First-principles data

formula; symmetry; case; lab value; functional; remark; result
face-centered cubic palladium; -; (111)-oriented surface, 15.7 Å thin film; work function = 5.55 eV ((111) face); DFT (PBEsol); -; work function 5.36 eV
rutile vanadium dioxide; -; (100)-oriented surface, 6.9 Å thin film; -; DFT (PBE); -; "density of states within about 0.2 eV of the Fermi level 0.399 states/eV per atom; spin polarisation near the Fermi level 99.51 %; largest spin moment on one atom 1.113 μB"
hexagonal NbW3S8; P-6m2, no. 187; Vac(S)× (site 3 of 4), 36-atom supercell, referenced to the pure elements; -; PET-OMAD-S (machine-learned potential); doubtful: it includes the strain energy of another functional's geometry; formation energy 3.45 eV
wurtzite boron phosphide; P63mc, no. 186; (11-20)-oriented surface, 11.2 Å thin film; -; PBE+D4; -; ionization potential 5.54 eV
monoclinic HfZrSe2Te2; Pm, no. 6; isolated sheet, 1 layer thick; -; PBE+D3(BJ); doubtful; work function 4.80 eV
Ga3Al2AsSb4; Cm; -; -; DFT (PBEsol); -; "longitudinal speed of sound in a polycrystal 4.445 km/s; transverse speed of sound in a polycrystal 2.535 km/s; elastic Debye temperature 277.8 K"
tetragonal silicon dioxide; I-4, no. 82; (110)-oriented surface, 6.3 Å thin film; SiO2 (amorphous): ionisation energy = 9.4 eV; PBE+D3(BJ); -; ionization potential 8.17 eV
tetragonal chromium disulfide; I-42d, no. 122; -; -; DFT (PBE); -; "lattice constant a 5.491 Å; lattice constant c 9.748 Å; density 2.624 g/cm³; mean distance to the nearest neighbour 2.180 Å; shortest distance between two atoms 2.180 Å"
beta1-NiZn; -; (110)-oriented surface, 11.5 Å thin film; -; DFT (PBE); -; work function 4.49 eV
Ag3Sb; Pmmn; neutral Ag interstitial, 32-atom cell; -; revPBE+D3(BJ); -; density of states within about 0.4 eV of the Fermi level 0.246 states/eV per atom
trigonal NbMo3C2N2; P3m1, no. 156; P(C) (next to 6 Mo), 1 in every 8 substituted; -; r2SCAN+rVV10; -; density of states within about 0.4 eV of the Fermi level 0.291 states/eV per atom
fcc Ca; Fm-3m; (110) surface, 17.4 Å film; -; DFT (PBE); -; density of states within about 0.2 eV of the Fermi level 1.375 states/eV per atom
monoclinic TiSnS2Se2; P2/m, no. 10; -; -; DFT (LDA); -; lowest optical phonon at the zone centre (negative if imaginary) 48.85 cm⁻¹
rhombohedral yttrium orthoaluminate; R-3c, no. 167; (11-20)-oriented surface, 5.3 Å thin film; -; WC; -; ionization potential 6.24 eV
monoclinic PdTiMoS6; Cm, no. 8; isolated sheet, 1 layer thick; -; PBE+D3(BJ); doubtful; work function 5.64 eV
monoclinic ordered Sb2S1.5Te1.5; C2/m, no. 12; (010)-oriented surface, 6.1 Å thin film; -; DFT (PBE); -; electron affinity 4.57 eV